HfV$_2$Co [R3m] / r²SCAN / volume 14.8 A^3/atom
Ni$_4$Bi$_2$S [C2/m] / r2SCAN+rVV10 / volume 16.7 A^3/atom
Co4(CN2)N3 [P-4m2] / r²SCAN / total magnetic moment per atom 0.00 μ_B/atom
Sc$_3$Ir$_4$ [I4/mmm], treated as non-magnetic / r²SCAN / ρ$_{calc}$ 13.18 g/cc / cohesive energy per atom 6.59 eV atom⁻¹ / electronic density of states at the Fermi level N(E$_F$) 0.361 per eV per atom
Ta$_2$Ru$_3$ [I4/mmm] / r²SCAN / enthalpy of formation -0.30 eV atom⁻¹
Ti4Cr2InGe [P-4m2], (110) surface / r²SCAN / surface formation energy 1.86 J m⁻²
Cs2Te [Fm-3m], (111) surface / r2SCAN+rVV10 / ionization potential (IP) 3.14 eV [measured: Cs2Te (Pnma): ionisation energy = 3.5 eV (photoemission threshold)]
ThHf$_2$Fe$_9$ [R$\bar{3}$m] / r²SCAN / ρ$_{calc}$ 10.23 g/cc / signed distance to the hull of all other phases (positive above) 5 meV/atom / cohesive energy per atom 5.18 eV atom⁻¹ / electronic density of states at the Fermi level N(E$_F$) 0.55 per eV per atom
BeCN$_2$ [Cc] / AFQMC on cohesion (with the RPA's size correction) / AFQMC atomization energy per atom 5.69 eV atom⁻¹ / relative correlation contribution to the cohesive energy 37 %
LaZr3N5 [R3] / r²SCAN / computed band gap 1.46 eV
Ag$_4$AlVO$_6$ [Pmn2$_1$], (100) face / r²SCAN / ionization potential (IP) 5.70 eV
Zr$_2$VAl$_3$ [P6$_3$/mmc] / r²SCAN / volume 17.9 A^3/atom
ordered MnIn₀.₅Ga₀.₅AlTe₃Se [Pm] / r2SCAN+rVV10 / K$_0$ 35 GPa
Cu$_3$SnS$_8$ [R$\bar{3}$] / r2SCAN+rVV10 / elastic shear modulus 35 GPa / E-modulus 91 GPa
Y2Mo2O7 [I41/a] / r2SCAN+U / K$_0$ 195 GPa
AgHg$_6$InSi$_4$O$_4$F$_{24}$ [P1], (121) face / r²SCAN / surface formation energy 0.29 J m⁻²
Y$_2$Co$_3$Al [R$\bar{3}$m] / r²SCAN / largest site-resolved magnetic moment 1.72 Bohr magnetons / μ$_{0M}$ 0.45 T / abs(P(E$_F$)) 19 % / magnetic energy difference ΔE = E$_{other}$ − E$_{FM}$ (lowest-energy other order) 9 meV per magnetic atom
Ga$_3$Bi$_5$ [Pmna] / r2SCAN+rVV10 / volume 28.9 A^3/atom
MnZrSe3 [Fddd] / r2SCAN+rVV10 / ρ$_{calc}$ 5.41 g/cc / signed distance to the hull of all other phases (positive above) 47 meV/atom / cohesive energy per atom 4.78 eV atom⁻¹
NbV$_2$In [Fm$\bar{3}$m] / r²SCAN / largest site-resolved magnetic moment 2.30 Bohr magnetons / μ$_{0M}$ 0.00 T / magnetic energy difference ΔE = E$_{other}$ − E$_{FM}$ (lowest-energy other order) -447.3 meV per magnetic atom
Co2FeSe3 [P21/m] / r2SCAN+rVV10 / total magnetic moment per atom 0.00 μ_B/atom
CaMg3VO5 [R3m] / r2SCAN+U / largest site-resolved magnetic moment 2.15 Bohr magnetons / μ$_{0M}$ 0.00 T / magnetic energy difference ΔE = E$_{other}$ − E$_{FM}$ (lowest-energy other order) -228 meV per magnetic atom
Mg2ZrO4 [P-4m2] / r²SCAN / ρ$_{calc}$ 4.21 g/cc / signed distance to the hull of all other phases (positive above) 58 meV/atom / cohesive energy per atom 6.17 eV atom⁻¹
Cu$_2$CTe$_3$ [P1] / r2SCAN+rVV10 / volume 22.3 A^3/atom
Cu$_3$Ti$_2$Ta$_2$O$_{12}$ [C2/m] / r2SCAN+U / ρ$_{calc}$ 6.76 g/cc / signed distance to the hull of all other phases (positive above) 16 meV/atom
LaW$_2$N$_3$ [P4/mmm] / r²SCAN / total magnetic moment per atom 0.00 μ_B/atom
BeMnS$_2$ [R3m] / r²SCAN / enthalpy of formation -1.09 eV atom⁻¹
Bi3NbO5 [P-1] / r2SCAN+rVV10 / ρ$_{calc}$ 8.63 g/cc / signed distance to the hull of all other phases (positive above) 54 meV/atom / cohesive energy per atom 4.95 eV atom⁻¹ / electronic density of states at the Fermi level N(E$_F$) 0.08 per eV per atom
LaPO$_4$ [I4$_1$/a], treated as non-magnetic / r2SCAN+rVV10 / enthalpy of formation -3.30 eV atom⁻¹ [measured: LaPO4 (P21/c): formation enthalpy = -1994 kJ/mol (powder, 298 K, oxide melt solution calorimetry)]
Ti$_4$Mn$_4$Al [R$\bar{3}$] / r²SCAN / volume 14.7 A^3/atom
ZrN [P6$_3$/mmc] / PBEsol / enthalpy of formation -1.56 eV atom⁻¹ [measured: ZrN (Fm-3m): formation enthalpy = -87 kcal/mol, or -1.89 eV/atom (298 K)]
LaAg$_5$In$_2$ [C2/m] / r²SCAN / volume 21.3 A^3/atom